Computed values

YMoB4 [P6/mmm]; LDA; enthalpy of formation -0.6 eV per atom
monoclinic silver indium telluride (AgInTe2) [C2/m, #12]; PET-OMAD-S (machine-learned potential); average volume per atom 26 Å³/atom; vs lab value: AgInTe2 (I-42d): volume 33.02 Å³/atom (diffraction)
monoclinic La3 O12 Ta2 Y2 [Cm, #8]; r2SCAN; mean nearest-neighbour (NN) distance of lanthanum for a coordination number of 6 2.455 Å; mean nearest-neighbour (NN) distance of yttrium for a coordination number of 6 2.352 Å
TiAu4 [I4/m], +1.5% uniaxial strain along [100]; EAM (force field); lowest optical-branch frequency at the BZ center (negative for an imaginary mode) 70.40 cm-1
tetragonal Ag3 Pt4 [I4/mmm, #139]; EAM (force field); Hill-averaged shear modulus GH 48.82 GPa; Hill Young's modulus EH 132.9 GPa; C11 291.2 GPa; C12 120.8 GPa; C13 131.9 GPa; C33 157.8 GPa
triclinic As1 Ga4 In2 N1 P4 [P1, #1], (100) in-plane biaxial strain of -1%; r2SCAN+rVV10; average volume per atom 20 Å³/atom
Y2LuAlO [P4/mmm], at 10 GPa; PBEsol; average volume per atom 18 Å³/atom
rhombohedral ordered Cd0.5Zn0.5S0.5Se0.5 [R3m, #160]; HSE06; calculated minimum direct band gap 1.807 eV; vs lab value: Cd0.5Zn0.5S0.5Se0.5 (wurtzite, P63mc): band gap 2.43 eV (film, 300 K, optical transmission)